{"formula": "AlCd₂AgS₄", "sg": "No. 121", "xc": "DFT-PBEsol", "elastic constant C33 [GPa]": 79.18, "elastic constant C44 [GPa]": 26.64, "Poisson's ratio from the Hill-averaged bulk and shear moduli": 0.368, "longitudinal acoustic velocity (polycrystalline average) [km s⁻¹]": 4.551, "transverse sound velocity v_t of the polycrystalline aggregate [km s⁻¹]": 2.079, "Debye temperature from elastic constants [K]": 246.6}
{"formula": "ordered InAs₀.₂₅P₀.₇₅", "sg": "No. 221", "case": "+2% [110] uniaxial strain", "xc": "GFN1-xTB (tight binding)", "remark": "without LO-TO splitting", "highest phonon wavenumber at q = 0 (without LO–TO splitting) [cm-1]": 277}
{"formula": "L12 TaCo3", "sg": "Pm-3m", "xc": "PET-MAD-S 1.6 (machine-learned potential)", "volume per atom [A^3/atom]": 11.7, "lab value": "volume 12.36 Å³/atom (diffraction)"}
{"formula": "ordered Mg₀.₅Hg₀.₅Te", "sg": "No. 31", "xc": "DFT (r2SCAN)", "mass per unit volume [g/cc]": 5.753, "average nearest-neighbour interatomic distance [Å]": 2.811, "unit cell dimension a [Å]": 4.625, "unit cell dimension b [Å]": 7.924, "lattice parameter c [Å]": 7.562, "⟨d⟩ from the Hg site to its 4 NNs [Å]": 2.847}